{"formula": "Sb2SSeTe", "sg": "R3m", "case": "sheet, 1 layer", "xc": "PBEsol+D3", "remark": "doubtful", "conduction band minimum below the vacuum level [eV]": 4.3}
{"formula": "hexagonal tungsten disulfide", "sg": "P63/mmc", "case": "freestanding sheet, 2 layers thick", "xc": "LDA", "conduction band minimum below the vacuum level [eV]": 4.2, "experimental value": "WS2 (R3m): electron affinity = 3.62 eV (film, 1 layer, inverse photoemission with UPS)"}
{"formula": "trigonal InGaSb2(11-20) surface", "sg": "P3m1", "case": "8.9 Å thin film", "xc": "GGA-PBE", "conduction band minimum below the vacuum level [eV]": 3.6}
{"formula": "Al8Te4Se3S", "case": "sheet", "xc": "r²SCAN", "remark": "doubtful", "conduction band minimum below the vacuum level [eV]": 3.6}
{"formula": "orthorhombic CsCNS(100) surface", "sg": "Pnma", "case": "4.0 Å thin film", "xc": "r²SCAN", "conduction band minimum below the vacuum level [eV]": 1.1}
{"formula": "LaCuOSe", "sg": "P4/nmm", "case": "(100) surface, 8.1 Å film", "xc": "GGA-PBE", "conduction band minimum below the vacuum level [eV]": 2.2}
{"formula": "chalcopyrite silver aluminium selenide(110) surface", "sg": "I-42d", "case": "10.4 Å thin film", "xc": "LDA", "conduction band minimum below the vacuum level [eV]": 4.4}
{"formula": "LiGaS2", "sg": "Pna21", "case": "(100) surface, 16.4 Å film", "xc": "BLYP", "conduction band minimum below the vacuum level [eV]": 3.4}
{"formula": "tetragonal silicon ditelluride(110) surface", "sg": "I-42d", "case": "20.0 Å thin film", "xc": "r²SCAN", "conduction band minimum below the vacuum level [eV]": 4.5}
{"formula": "rhombohedral SrCa3O4(11-20) surface", "sg": "R-3m", "case": "3.4 Å thin film", "xc": "GGA-PBEsol", "conduction band minimum below the vacuum level [eV]": 1.4}
{"formula": "monoclinic Hf2ZrS6", "sg": "C2/m", "case": "freestanding sheet, 2 layers thick", "xc": "LDA", "conduction band minimum below the vacuum level [eV]": 5.6}
{"formula": "rock salt lead telluride(001) surface", "sg": "Fm-3m", "case": "19.3 Å thin film", "xc": "r²SCAN", "conduction band minimum below the vacuum level [eV]": 3.5, "experimental value": "PbTe (Fm-3m): electron affinity = 4.7 eV"}
{"formula": "TaNbO5", "sg": "P21/m", "case": "(010) surface, 7.7 Å film", "xc": "GGA-PBE", "conduction band minimum below the vacuum level [eV]": 4.0}
{"formula": "monoclinic zinc metastannate(100) surface", "sg": "C2/m", "case": "10.4 Å thin film", "xc": "PBE+D3", "conduction band minimum below the vacuum level [eV]": 5.1}
{"formula": "tetragonal KNa2SbS4(001) surface", "sg": "I-42m", "case": "11.7 Å thin film", "xc": "r²SCAN", "conduction band minimum below the vacuum level [eV]": 3.7}
{"formula": "orthorhombic hafnia(100) surface", "sg": "Pca21", "case": "5.3 Å thin film", "xc": "GGA-PBE", "conduction band minimum below the vacuum level [eV]": 3.1, "experimental value": "HfO2 (phase not stated): electron affinity = 2.5 eV"}